Computed values

* Fe2Ni (space group P-3m1), (0001) surface, 12.1 Å film: PBEsol computed E_gap 0.00 eV
* Au (space group Im-3m), (110) surface, 7.0 Å film: AM05 computed E_gap 0.00 eV; vs experimental value: bulk Au (phase not stated): band gap 0 eV (a metal, no gap)
* PtS (space group P42/mmc): PBEsol computed E_gap 0.17 eV; vs experimental value: optical gap 0.8 eV (tetragonal, B17, polycrystal)
* Ga3Al2P2As3 (space group Imm2, orthorhombic): HSE06@PBE computed E_gap 2.02 eV
* SnGeSeTe (space group Pm, monoclinic): r2SCAN+rVV10 computed E_gap 0.72 eV
* CdHgTe2 (space group P3m1), (11-20) surface, 9.2 Å film: HSE06 computed E_gap 1.82 eV
* BaMg2Sb2 (space group P-3m1, trigonal): HSE06+D3(BJ) computed E_gap 1.41 eV
* HfTi3, (0001) film, about 9 Å thick, with Zr for the outermost Hf: r2SCAN computed E_gap 0.00 eV
* ordered Si0.5Ge0.25Sn0.25 (space group R3m, rhombohedral), (11-20) slab, 8.2-Å-thick slab passivated with hydrogen: PBEsol computed E_gap 1.13 eV
* aluminum tantalate (space group C2/m, monoclinic): TPSS computed E_gap 4.16 eV
* Sr4Sc2TaNbO12 (space group I4/mmm, tetragonal): PBEsol computed E_gap 1.02 eV
* CrTiN2 (space group P4/mmm, tetragonal): PBEsol computed E_gap 0.00 eV
* YTaSi2 (space group Pmc21), (010) surface, 15.9 Å film: PBEsol computed E_gap 0.00 eV
* Li3AlGa2O6 (space group C2/m, monoclinic): HSE06@PBE computed E_gap 3.54 eV
* cesium hexafluoroarsenate (space group R-3, rhombohedral), (11-20) slab, d_slab = 7.4 Å: PBEsol computed E_gap 4.93 eV
* lithium thiophosphate (space group I-42m, tetragonal), (100) slab, d_slab = 13.9 Å: r2SCAN computed E_gap 2.47 eV
* Sn2SiGeO8 (space group P1, triclinic): LDA computed E_gap 2.78 eV
* cubic magnesium germanide, (111) slab, d_slab = 3.7 Å: WC computed E_gap 0.71 eV; vs experimental value: bulk Mg2Ge (CaF2 type, Fm-3m): band gap 0.57 eV (indirect, optical)
* yttrium niobate (space group P2/c, monoclinic), (001) slab, d_slab = 5.3 Å: PBEsol computed E_gap 4.10 eV; vs experimental value: bulk YNbO4 (monoclinic fergusonite, C2/c): band gap 4.55 eV (powder, UV-vis diffuse reflectance)
* LaBa2TaO6 (space group C2/m): PBEsol computed E_gap 3.60 eV
* HfWO4 (space group Pmmm, orthorhombic), (010) slab, d_slab = 10.3 Å: r2SCAN computed E_gap 0.00 eV
* LaSiGeTaO8 (space group I-4m2, tetragonal): PBE computed E_gap 3.16 eV
* BiPO4 (space group Cmcm), (001) surface, 14.4 Å film: HSE06@PBE computed E_gap 5.33 eV; vs experimental value: bulk BiPO4 (P21/c): band gap 3.92 eV (powder, diffuse reflectance)
* α-PbO2-type germanium dioxide, (100) slab, d_slab = 8.7 Å: HSE06@PBE computed E_gap 3.41 eV; vs experimental value: bulk GeO2 (rutile, P42/mnm): band gap 4.68 eV